Computed values

With DFT (r2SCAN), we obtain for the point defect Ga_Si (next to 6 Pt and 3 Ti) in Pt4Ti3Si4 (C2/m) (1/12 substitution) a length of lattice vector a of 7.831 Å, a b of 12.66 Å, a unit-cell parameter c of 3.893 Å, an average distance from the impurity site to the 9 nearest atoms of 2.638 Å and a ΔV_atom/V_atom of 0.568 %. Calculations on the point defect F_O in MoCs2OCl5 (I4mm) (1/4 substitution) with DFT (r2SCAN) yield a length of lattice vector a of 7.281 Å, a unit-cell parameter c of 10.30 Å, an average distance from the dopant site to its nearest neighbor of 1.926 Å and a ΔV_atom/V_atom of 0.102 %. With DFT (r2SCAN), we obtain for YCaO4 (Cm) a length of lattice vector a of 6.659 Å, a b of 3.779 Å, a unit-cell parameter c of 6.466 Å, a density of 3.966 g/cm3, an average nearest-neighbor distance of 1.926 Å and a lattice parameter β (conventional cell) of 96.81 deg. With DFT (PBEsol), we obtain for the point defect Cr_Mn in Ni3Pt3FeMn (P-4m2) (1/4 substitution) a length of lattice vector a of 3.692 Å, a unit-cell parameter c of 7.443 Å, an average distance from the impurity site to the 12 nearest atoms of 2.659 Å and a ΔV_atom/V_atom of -0.113 %. Calculations on the point defect S_B (7-fold site) in α-B (1/48 substitution) with DFT (r2SCAN) yield a length of lattice vector a of 5.033 Å, a unit-cell parameter c of 12.50 Å, an average distance from the impurity site to the 7 nearest atoms of 2.094 Å and a ΔV_atom/V_atom of 4.003 %. With DFT (r2SCAN), we obtain for the point defect Cd_Al in Al2Pt7CaSr2 (R-3m) (Cd doping level: 25%) a length of lattice vector a of 5.598 Å, a unit-cell parameter c of 25.49 Å, an average distance from the impurity site to the 6 nearest atoms of 2.641 Å and a ΔV_atom/V_atom of 1.538 %. With r2SCAN+D3(BJ), we obtain for W3TaS7Te (P3m1) a length of lattice vector a of 3.247 Å and a unit-cell parameter c of 25.14 Å. With DFT (r2SCAN), we obtain for LaCu2Al3 (P6/mmm) a length of lattice vector a of 5.456 Å and a unit-cell parameter c of 4.099 Å. With DFT (r2SCAN), we obtain for the point defect Nb_Ti (next to 3 C) in Al2Ti5C2N (R-3m) (1/20 substitution) a length of lattice vector a of 3.046 Å, a unit-cell parameter c of 48.14 Å, an average distance from the impurity site to the 3 nearest atoms of 2.109 Å and a ΔV_atom/V_atom of 0.270 %. Calculations on Pt2Si (P-62m) with DFT (r2SCAN) yield a length of lattice vector a of 6.475 Å and a unit-cell parameter c of 3.611 Å. Experiment gives it a = 6.43 Å (hP9). Calculations on MgTl2SnS4 (I-42m) with DFT (r2SCAN) yield a length of lattice vector a of 7.909 Å and a unit-cell parameter c of 6.567 Å. Calculations on the point defect Ta_Ge in GeS2 (P42/nmc) (1/8 substitution) with r2SCAN+D3(BJ) yield a length of lattice vector a of 3.515 Å, a unit-cell parameter c of 11.00 Å, an average distance from the impurity site to the 4 nearest atoms of 2.280 Å and a ΔV_atom/V_atom of 2.147 %. With DFT (r2SCAN), we obtain for Cu2HgSnSe3Te (Cm) a length of lattice vector a of 8.441 Å, a b of 8.427 Å and a unit-cell parameter c of 7.187 Å. Calculations on Ga6P5As (P31m) with DFT (r2SCAN) yield a length of lattice vector a of 6.699 Å and a unit-cell parameter c of 6.373 Å. With DFT (r2SCAN), we obtain for KB2TaO6 (Pmn21) a length of lattice vector a of 7.430 Å, a b of 3.910 Å and a unit-cell parameter c of 9.284 Å. Calculations on the point defect S_O in zircon-type VLuO4 (I41/amd) (1/24 substitution) with hybrid DFT (HSE06) yield a length of lattice vector a of 7.119 Å, a unit-cell parameter c of 6.255 Å, an average distance from the dopant site to its nearest neighbor of 2.046 Å and a ΔV_atom/V_atom of 3.104 %. With DFT (r2SCAN), we obtain for the point defect C_N (site 6 of 8) in AlGa2B5N8 (R3m) (C doping level: 3.12%) a length of lattice vector a of 2.791 Å, a unit-cell parameter c of 55.45 Å, an average distance from the dopant site to its nearest neighbor of 1.540 Å and a ΔV_atom/V_atom of 0.207 %. With DFT (r2SCAN), we obtain for the point defect Mg_Y in rocksalt YN (1/16 substitution) a length of lattice vector a of 4.878 Å, an average distance from the impurity site to the 6 nearest atoms of 2.460 Å and a ΔV_atom/V_atom of -1.146 %. With DFT (r2SCAN), we obtain for the point defect Zn_Ag in In2AgSc3 (P-3m1) (1/6 substitution) a length of lattice vector a of 4.957 Å, a unit-cell parameter c of 12.15 Å, an average distance from the impurity site to the 14 nearest atoms of 3.216 Å and a ΔV_atom/V_atom of -0.402 %. With DFT (PBEsol), we obtain for the point defect Sb_Cr in Mn4CrW (F-43m) (1/4 substitution) a length of lattice vector a of 6.555 Å, an average distance from the impurity site to the 16 nearest atoms of 2.803 Å and a ΔV_atom/V_atom of 2.313 %. With DFT (r2SCAN), we obtain for Cd2Pb4Se5Te (P-3m1) a length of lattice vector a of 4.297 Å and a unit-cell parameter c of 21.06 Å. Calculations on CoB (Pnma) with DFT (PBEsol) yield a length of lattice vector a of 5.078 Å, a b of 3.050 Å, a unit-cell parameter c of 3.884 Å, a density of 7.702 g/cm3, an average nearest-neighbor distance of 1.953 Å and a minimum interatomic distance of 1.844 Å. As measured, it has a = 5.243, b = 3.037, c = 3.948 Å (diffraction, on the paper's own axes) and a density of 7.32 g/cm³ (orthorhombic). Calculations on Pt6Ba2GeAs (R-3m) with DFT (r2SCAN) yield a length of lattice vector a of 6.715 Å and a unit-cell parameter c of 16.70 Å. With DFT (r2SCAN), we obtain for GaIn3Cu2 (P-4m2) a length of lattice vector a of 4.368 Å and a unit-cell parameter c of 6.169 Å. With hybrid DFT (HSE06), we obtain for CdHgGeSe4 (I-4) a length of lattice vector a of 8.134 Å, a b of 11.58 Å, a unit-cell parameter c of 5.752 Å, a density of 6.081 g/cm3, an average nearest-neighbor distance of 2.463 Å and an average distance from Ge to its 4 nearest neighbors of 2.376 Å. With DFT (r2SCAN), we obtain for the point defect Al_Pt in Pt2Bi2O7 pyrochlore (1/8 substitution) a length of lattice vector a of 10.37 Å, an average distance from the impurity site to the 6 nearest atoms of 1.957 Å and a ΔV_atom/V_atom of -1.451 %. Calculations on Ni2Fe (I4/mmm) with DFT (PBEsol) yield a length of lattice vector a of 2.477 Å, a unit-cell parameter c of 10.41 Å, a density of 9.008 g/cm3, an average nearest-neighbor distance of 2.463 Å and a minimum interatomic distance of 2.463 Å. In experiments on Ni2Fe (awaruite, Pm-3m), the density is 8.1 g/cm³ (natural mineral, specific gravity, minor Co, S and SiO2). With DFT (PBEsol), we obtain for the point defect Fe_Ni in Au4NiMg2 (I4/mmm) (1/4 substitution) a length of lattice vector a of 5.510 Å, a unit-cell parameter c of 7.893 Å, an average distance from the impurity site to the 12 nearest atoms of 2.781 Å and a ΔV_atom/V_atom of 0.530 %. With DFT (r2SCAN), we obtain for AuV2 (C2/m) a length of lattice vector a of 9.371 Å, a b of 3.176 Å, a unit-cell parameter c of 6.197 Å, a density of 11.29 g/cm3, an average nearest-neighbor distance of 2.557 Å and a lattice parameter β (conventional cell) of 107.7 deg. Calculations on PtLa4SeS2 (Imma) with DFT (r2SCAN) yield a length of lattice vector a of 8.359 Å, a b of 12.18 Å, a unit-cell parameter c of 8.530 Å, a density of 6.839 g/cm3, an average nearest-neighbor distance of 2.964 Å and an average distance from S to its 6 nearest neighbors of 3.012 Å. With DFT (r2SCAN), we obtain for the point defect Ge_As in Ga5P2As2Sb (C2) (1/6 substitution) a length of lattice vector a of 12.65 Å, a b of 5.657 Å, a unit-cell parameter c of 8.964 Å, an average distance from the impurity site to the 4 nearest atoms of 2.427 Å and a ΔV_atom/V_atom of 0.100 %. With DFT (PBEsol), we obtain for CsCl-type TmAu (Pm-3m) a length of lattice vector a of 3.534 Å, a density of 13.77 g/cm3, an average nearest-neighbor distance of 3.061 Å and a minimum interatomic distance of 3.061 Å. Experimentally, TmAu (Pm-3m) has a = 3.52 Å (diffraction).